Calculated properties

MgZn₃O₄ (space group Cmmm); RS-DDH; calculated band gap: 3.49 eV [measured: Mg0.25Zn0.75O (alloy, wurtzite, P63mc): band gap = 3.8 eV (film, 300 K, optical absorption)]
Pb₄SSe₂Te (space group P2/m), under biaxial strain of +1.6% in the (001) plane; DFT (r2SCAN); calculated band gap: 0.42 eV
AlVO₄ (space group Cmcm); hybrid DFT (HSE06); calculated band gap: 4.70 eV
Ga₃B₄P₇ (space group I4̄m2), under biaxial strain of -3% in the (100) plane; r2SCAN+D4; calculated band gap: 0.00 eV
Mg₄BiSbN₆ (space group Cm); evGW@r2SCAN; calculated band gap: 2.37 eV
Ba2BeN2 (space group I4/mmm), +0.75% uniaxial strain along [100]; mBEEF; calculated band gap: 1.36 eV
ZnThN₂ (space group Pmmn); RS-DDH; calculated band gap: 1.34 eV
KGaC₂O₆ (space group R3̄); DFT-PBEsol; calculated band gap: 3.89 eV
TiZrPbSe₆ (space group R3); r2SCAN+SOC; calculated band gap: 0.00 eV
ScPb (space group P2₁/m); hybrid DFT (HSE06); calculated band gap: 0.00 eV
LaZn₂Ga₃ (space group P6/mmm); hybrid DFT (HSE06); calculated band gap: 0.00 eV
AgCuVSO3 (space group P1); DFT (LDA); calculated band gap: 0.00 eV